Computed values

| compound | symmetry | case | theory | remark | result | expt. |
|---|---|---|---|---|---|---|
| ordered Sn₀.₅Ge₀.₅S | P4/mmm | - | PET-OMat-S (machine-learned potential) | without LO-TO splitting | top optical phonon 148 cm-1 | - |
| ordered PbS₀.₅Se₀.₅ | R3̄m | +1.5% biaxial strain in the (0001) plane | DFT (PBE) | - | calculated band gap 0.45 eV | unstrained PbS0.5Se0.5 (alloy, Fm-3m): band gap 0.33 eV (300 K) |
| ordered Ba₀.₅Sr₀.₅NbO₃ | Fm3̄m | - | DFT (PBEsol) | doubtful: it includes the strain energy of another functional's geometry | energy of formation -2.88 eV/atom | - |
| lithium hexafluoromanganate(IV) | P4₂/mnm | -2.4% biaxial strain in the (001) plane, other dimensions held | DFT (PBEsol) | - | largest spin moment on one atom 2.693 μB; energy relative to the unstrained cell 7.122 meV/atom; mean in-plane stress, positive in tension -3.827 GPa | - |
| zinc-blende cadmium sulphide | - | -0.75% uniaxial strain along [111] | r2SCAN meta-GGA | - | calculated smallest direct gap 1.324 eV | unstrained CdS (zincblende, F-43m): band gap 2.4 eV (300 K, direct) |
| MnZnTe₂ | P4̄m2 | - | DFT (PBEsol) | not the ground state; doubtful | density of states within about 0.2 eV of the Fermi level 0.151 states/eV per atom; spin polarisation near the Fermi level -18.16 % | - |
| W2SSe3 | P3m1 | - | vdW-DF | - | calculated smallest direct gap 1.046 eV | - |
| SnPbGe₂ | R3m | +1% uniaxial strain along [0001], other dimensions held | DFT (PBE) | - | mean distance to the nearest neighbour 2.724 Å; shortest distance from Pb to its first shell of neighbours 2.760 Å; longest distance from Pb to its first shell of neighbours 2.795 Å | - |
| ordered Ta₀.₅Nb₀.₅Ru | P4/mmm | - | AM05 | - | calculated band gap 0.00 eV | - |
| ordered W₀.₅Mo₀.₅N | Pmm2 | -3% biaxial strain in the (100) plane | DFT (PBE) | - | volume 9.9 Å³/atom | - |
| InGaPAs | R3m | - | DFT-LDA | - | calculated band gap 0.29 eV | - |
| GeSi₂O₆ | C2 | +1.6% uniaxial strain along [100] | MACE-MPA-0 (machine-learned potential) | - | volume 13.7 Å³/atom | - |
| RuTiS₄ | Cmmm | at 2.5 GPa | DFT (PBEsol) | - | lattice constant a 7.779 Å; lattice constant b 7.829 Å; lattice constant c 3.463 Å; density 4.364 g/cm³; mean distance to the nearest neighbour 2.313 Å; shortest distance from Ru to its first shell of neighbours 2.291 Å | - |
| BiMn2ScO6 | R3 | -2.4% biaxial strain in the (0001) plane | LDA+U | - | largest spin moment on one atom 4.350 μB; energy relative to the unstrained cell 13.47 meV/atom; mean in-plane stress, positive in tension -7.915 GPa | - |
| RbVMnO6 | Imma | - | SevenNet-0 (machine-learned potential) | - | lowest optical phonon at the zone centre (negative if imaginary) -262.2 cm⁻¹ | - |
| MgAg | R3̄m | - | r2SCAN+D4 | - | density of states within about 0.2 eV of the Fermi level 0.302 states/eV per atom | - |
| Y₃Ni₄In₄ | Immm | - | DFT (PBE) | - | energy of formation -0.32 eV/atom | - |
| samarium arsenate | I4₁/a | -1.2% uniaxial strain along [100] | MACE-MPA-0 (machine-learned potential) | - | energy relative to the unstrained cell 0.856 meV/atom; uniaxial stress, positive in tension -1.767 GPa | - |
| Y2Sc3N5 | R-3m | - | PET-OMat-S+D3(BJ) (machine-learned potential) | - | shear modulus (Hill average) 139.0 GPa; Young's modulus (Hill average) 332.2 GPa; elastic constant C11 362.8 GPa; elastic constant C12 93.38 GPa; elastic constant C13 87.49 GPa; elastic constant C33 374.6 GPa | - |
| Ge₅Si | Imm2 | +1% biaxial strain in the (001) plane | DFT (PBEsol) | - | lowest optical phonon at the zone centre (negative if imaginary) 76.08 cm⁻¹ | - |
| TmLi₂In | Fm3̄m | on the lattice of TmAu2In | MACE-MPA-0 (machine-learned potential) | - | shear modulus (Hill average) 23.58 GPa; Young's modulus (Hill average) 58.22 GPa; elastic constant C11 54.43 GPa; elastic constant C12 27.59 GPa; elastic constant C44 34.38 GPa; Poisson's ratio (Hill average) 0.234 | - |
| ordered Hf₀.₅Zr₀.₂₅Ti₀.₂₅S₂ | I4̄2m | - | SevenNet-0 (machine-learned potential) | - | energy of formation -1.32 eV/atom | - |
| Mo₃InS₃ | P6₃/m | - | PET-OMAD-S (machine-learned potential) | - | bulk modulus 39 GPa | - |
| HfNF | F-43m | - | DFT (PBE) | - | energy of formation -2.57 eV/atom | - |